Experiment gives LiF (Fm-3m) a = 4.02 Å (X-ray diffraction). We ran rVV10 on rock-salt lithium fluoride and found that its unit cell dimension a is 4.031 angstrom.
When UO2 (Fm-3m) is measured, a = 5.47 Å (cubic). When cubic UO₂ (uranium dioxide) (#225) is calculated with revPBE+D3, the unit cell dimension a is 5.390 angstrom.
Experiment gives Sb (R-3m) a = 4.308, c = 11.274 Å. When rhombohedral antimony (#166) is calculated with r2SCAN0, the unit cell dimension a is 4.290 angstrom and the lattice parameter c is 11.874 angstrom.
Measurements on Pt2Er (Fd-3m) find a = 7.575 Å (diffraction). We ran PBE0 on Pt₂Er Laves phase and found that its unit cell dimension a is 7.591 angstrom.
Experiment gives Sr4V2O4(Se2O5)(SeO3)4 (Fdd2) a = 12.158, b = 25.161 Å (single crystal, 296 K, single-crystal X-ray diffraction, on the paper's own axes). When Sr4V2O4(Se2O5)(SeO3)4 (Fdd2) is calculated with PBE+D3, the unit cell dimension a is 12.187 angstrom, the unit-cell edge length b is 25.287 angstrom and the lattice parameter c is 12.859 angstrom.
When monoclinic BaTe₄O₉ (#15) is calculated with r2SCAN+D4, the unit cell dimension a is 19.475 angstrom, the unit-cell edge length b is 4.510 angstrom, the lattice parameter c is 23.194 angstrom and the β is 113.12 deg.
Experimentally, Ti4O7 (P-1) has a = 5.593 Å (X-ray diffraction, on the paper's own axes). We ran DFT (PBE) on Magnéli phase tetratitanium heptoxide and found that its unit cell dimension a is 5.626 angstrom, its unit-cell edge length b is 6.948 angstrom, its lattice parameter c is 7.168 angstrom, its α is 64.21 deg, its β is 71.06 deg and its unit cell angle ∠(a, b) is 75.06 deg.
We ran RPBE on orthorhombic HfAu₃ intermetallic (#59) and found that its unit cell dimension a is 4.898 angstrom, its unit-cell edge length b is 6.161 angstrom and its lattice parameter c is 4.992 angstrom.